First-principles data

crystal & symmetry & system & lab value & theory & remark & result \\
\hline
TiLaO$_{3}$ & P$\bar{3}$m1 & - & TiLaO3 (orthorhombically distorted perovskite, Pnma): ordered moment = 0.46 μB (for Ti, neutron scattering) & HSE & - & largest spin moment on one atom 0.965 μB \\
CrCuS$_{2}$ & R3m & (0001) plane strained biaxially by -2% & unstrained CrCuS2 (R3m): ordered moment = 2.37 μB (for Cr, by neutron diffraction) & DFT-LDA & - & largest spin moment on one atom 2.692 μB \\
Mn$_{2}$La$_{2}$O$_{7}$ & Fd$\bar{3}$m & fixed Y$_{2}$Mn$_{2}$O$_{7}$ cell & - & HSE03 & - & largest spin moment on one atom 2.579 μB \\
ilmenite-type SnMnO$_{3}$ & R$\bar{3}$ & (0001) plane strained biaxially by +1.5% & - & GGA-PBE & - & largest spin moment on one atom 4.440 μB; energy relative to the unstrained cell 4.625 meV/atom; mean in-plane stress, positive in tension 4.134 GPa \\
IrSrBa$_{2}$O$_{6}$ & Fm$\bar{3}$m & - & - & GGA-PBEsol & not the ground state & largest spin moment on one atom 0.000 μB \\
GdMo2Os4Fe6 & Immm & - & - & PBE+U & - & largest spin moment on one atom 6.960 μB \\
Au$_{2}$ReCl$_{6}$ & R$\bar{3}$ & - & - & r2SCAN+rVV10 & not the ground state & largest spin moment on one atom 2.419 μB \\
VPbAs2Cl2 & P2/m & at 0.5 GPa & - & HSE & - & largest spin moment on one atom 1.443 μB \\
Cr$_{4}$VHf & P$\bar{3}$m1 & - & - & GGA-PBE & - & largest spin moment on one atom 0.000 μB \\
PdMn$_{3}$Na$_{2}$O$_{6}$ & P$\bar{1}$ & - & - & PBE+U & - & largest spin moment on one atom 3.670 μB \\
Al$_{2}$Cr$_{3}$B & P4$_{1}$32 & - & - & GGA-PBE & - & largest spin moment on one atom 0.120 μB \\
Cr$_{3}$PbO$_{7}$ & P2$_{1}$/m & - & - & r²SCAN & - & largest spin moment on one atom 2.410 μB \\
Zn$_{4}$Mn & Im$\bar{3}$m & uniaxially strained by -1% along [001] & - & GGA-PBE & not the ground state & largest spin moment on one atom 2.831 μB; energy relative to the unstrained cell -0.246 meV/atom; uniaxial stress, positive in tension 0.081 GPa \\
NiSn$_{2}$B$_{2}$O$_{6}$ & P2$_{1}$/c & - & - & r²SCAN & - & largest spin moment on one atom 1.680 μB \\
Mn$_{2}$SrAs$_{2}$ & P$\bar{3}$m1 & (0001) plane strained biaxially by +1.6% & Mn2SrAs2 (P-3m1): ordered moment = 3.6 μB (for Mn, give or take 0.2, at 5 K, by neutron diffraction, on a single crystal) & GGA-PBEsol & - & largest spin moment on one atom 3.730 μB \\
ReCuPt4Ga2 & R-3m & - & - & WC & doubtful & largest spin moment on one atom 0.741 μB \\
ordered MnSe$_{0.5}$Te$_{0.5}$ & P$\bar{6}$m2 & (11$\bar{2}$0) plane strained biaxially by +0.5% & - & GGA-PBE & - & largest spin moment on one atom 3.897 μB; energy relative to the unstrained cell 0.122 meV/atom; mean in-plane stress, positive in tension 0.476 GPa \\
MnRbSb & P4/nmm & (001) plane strained biaxially by +3% & unstrained MnRbSb (P4/nmm): ordered moment = 4.22 μB (for Mn, at 9.9 K, by neutron diffraction) & GGA-PBEsol & - & largest spin moment on one atom 3.834 μB; mean in-plane stress, positive in tension 1.286 GPa \\
CoSbO$_{3}$ & P4mm & - & - & DFT-LDA & - & largest spin moment on one atom 2.472 μB \\
MgMnO$_4$Zn & Imma, #74 & - & - & PBE+U & - & largest spin moment on one atom 3.160 μB \\
Cr$_{2}$OSI$_{2}$ & Pmm2 & - & - & TPSS & - & largest spin moment on one atom 3.003 μB \\
Fe$_{2}$Se$_{3}$O$_{9}$ & P6$_{3}$/m & uniaxially strained by +3% along [0001] & - & mBJ & not the ground state & largest spin moment on one atom 4.158 μB \\
CrWO$_{4}$ & P$\bar{4}$2$_{1}$m & - & - & r²SCAN & - & largest spin moment on one atom 2.142 μB \\
Cu2Ta2O7 & C2 & - & - & GGA-PBE & - & largest spin moment on one atom 0.576 μB \\
NiSnBr$_{4}$ & - & free-standing 2D crystal & - & HSE03 & - & largest spin moment on one atom 1.598 μB \\
PdFe$_{3}$Li$_{3}$O$_{8}$ & R$\bar{3}$m & (0001) plane strained biaxially by +1.6% & - & r²SCAN & - & largest spin moment on one atom 4.120 μB; energy relative to the unstrained cell 4.789 meV/atom; mean in-plane stress, positive in tension 5.116 GPa \\
In$_{2}$V$_{3}$Lu$_{12}$ & I4/mmm & - & - & GGA-PBE & - & largest spin moment on one atom 2.310 μB \\
V$_{3}$SnLi$_{2}$O$_{8}$ & Cc & - & - & PBE+U & - & largest spin moment on one atom 1.850 μB \\
AuPtVSi$_{3}$ & Pmc2$_{1}$ & - & - & GGA-PBE & - & largest spin moment on one atom 0.000 μB \\
FeNi$_{2}$Cs$_{5}$O$_{6}$ & I$\bar{4}$2d & - & - & PBE+U & - & largest spin moment on one atom 4.100 μB \\
Fe$_{2}$CaSi$_{4}$O$_{12}$ & C2 & - & - & optB88-vdW & not the ground state & largest spin moment on one atom 4.032 μB \\
MnZnF$_{4}$ & P4/mmm & - & - & r2SCAN+rVV10 & - & largest spin moment on one atom 4.389 μB \\